DFT results

With r2SCAN+rVV10 with independent particles and HSE06's gap, at 589 nm, we obtain for antimony tetroxide (space group Pnna) a birefringence at 589 nm (if below the direct band gap) of 0.117 and a refractive index at 589 nm (for photon energies below the direct gap) of 2.21.
With GGA-PBE, we obtain for HgCa$_2$Br$_6$ (space group P-31m) a mass per unit volume of 4.33 g/cm³, a decomposition energy ΔE$_d$ (compound minus competing phases) of 85 meV/atom and a cohesive energy (E$_{coh}$) of 2.82 eV atom⁻¹.
With r²SCAN, we obtain for Rh$_2$NaP$_2$ (space group I4/mmm) a mass per unit volume of 6.32 g/cm³, a cohesive energy (E$_{coh}$) of 4.52 eV atom⁻¹ and an electronic density of states at the Fermi level N(E$_F$) of 0.546 per eV per atom.
Calculations on KAs4O6Br (space group P6/mmm) with r²SCAN yield a high-frequency dielectric constant of 3.75.
Calculations on SnThTe (space group P4/nmm) with r2SCAN+rVV10 yield a V/N of 29.5 Å³ per atom.
With r²SCAN, we obtain for MgAl2Te4 (space group R-3m) (remark: or more) a m$_h$* along the heaviest direction of 50 m_0.
Calculations on HgHf$_2$ (space group I4/mmm) with GGA-PBEsol yield a coherence length ξ of the defect-free superconductor of 73 nm, a λ⟨ω²⟩ of 96 meV², a superconducting gap anisotropy on the Fermi surface of 42 %, a London penetration depth λ$_L$ in the clean limit of 65 nm and an ω$_{ln}$ of 8.3 meV.
With r²SCAN, we obtain for Ga$_4$In$_5$Cs$_3$ (space group I-4m2) a V/N of 31.3 Å³ per atom.
Calculations on sodium nitrate (space group R32) with r²SCAN yield a V/N of 12.6 Å³ per atom. Experiment gives NaNO3 (R-3c) a volume of 12.48 Å³/atom (293 K, diffraction).
Calculations on ZnRbH$_3$ (space group R3m) with r²SCAN yield a V/N of 17.4 Å³ per atom.
With HSE, we obtain for Al$_2$MgSe$_4$ (space group R-3m) a computed smallest direct gap of 2.09 eV.
With r²SCAN, we obtain for Cu$_2$ThP$_2$ (space group P-3m1) a mass per unit volume of 7.74 g/cm³, a decomposition energy ΔE$_d$ (compound minus competing phases) of 27 meV/atom and a cohesive energy (E$_{coh}$) of 4.98 eV atom⁻¹.
With optB86b-vdW, we obtain for InHgTeCl$_3$ (space group P2$_1$/m) a V/N of 28.6 Å³ per atom.
Calculations on NaLi2Cu2S3 (space group R-3m) with r2SCAN+rVV10 yield a net magnetic moment μ of 0.00 Bohr magnetons per atom.
Calculations on NiScP (space group F-43m) with r2SCAN+rVV10 yield a static relative permittivity of 18.7.
Calculations on SnGeO$_3$ (space group P-31m) with HSE yield a computed energy band gap of 4.35 eV.
Calculations on GaMgCaP$_2$ (space group R-3m) with r2SCAN+rVV10 with independent particles and r2SCAN+rVV10's gap, where absorption reaches 1 per μm yield an optical absorption edge taken at α = 1 μm⁻¹ of 1.41 eV.
With Boltzmann transport at a constant relaxation time (r2SCAN's bands fitted to HSE06's, with spin-orbit coupling), we obtain for Li4SrBi2 (space group P63/mmc) (temperature: 600, bands: hse06, doping: 20) a thermopower at 600 K for electron doping of 10²⁰ cm⁻³ within the constant scattering time approximation of -257 μV K⁻¹, an inertial (conductivity) effective mass at 600 K with 10²⁰ electrons/cm³ of 0.63 m_0, a complexity factor N$_v$*K* at an electron doping level of 10²⁰ cm⁻³ and T = 600 K of 4.4, an n-type PF_max (600 K, τ = 10 fs) of 36.2 μW/(cm K²), a doping-optimised n-type power factor along the most favourable axis at 600 K for a 10 fs scattering time of 62.3 μW/(cm K²) and an n-type power factor anisotropy at 600 K (best-axis peak over worst-axis value at the same doping) of 2.7.
Calculations on W$_2$AlLi$_3$O$_9$ (space group P3c1) with r²SCAN yield a V/N of 9.6 Å³ per atom.
Calculations on La3Th (space group R-3m) with r²SCAN yield a mass per unit volume of 7.62 g/cm³ and a cohesive energy (E$_{coh}$) of 4.41 eV atom⁻¹.
With r²SCAN, we obtain for NaSrPd2H4 (space group P4/mmm, No. 123) a mass per unit volume of 5.54 g/cm³, a decomposition energy ΔE$_d$ (compound minus competing phases) of 19 meV/atom, a cohesive energy (E$_{coh}$) of 3.01 eV atom⁻¹ and an electronic density of states at the Fermi level N(E$_F$) of 0.15 per eV per atom.
Calculations on AuCsO$_2$ (space group Cmcm) with r2SCAN+rVV10 yield a computed energy band gap of 1.98 eV.
With r2SCAN+rVV10, we obtain for molybdenum trioxide (space group P2$_1$) a computed smallest direct gap of 2.39 eV. Experiment gives MoO3 (orthorhombic alpha-MoO3, Pnma) a smallest direct gap of 3.2 eV (nanostructure, diffuse reflectance spectroscopy).
With r²SCAN, we obtain for Bi2HgSn2F4 (space group I4/mmm) a V/N of 25.0 Å³ per atom.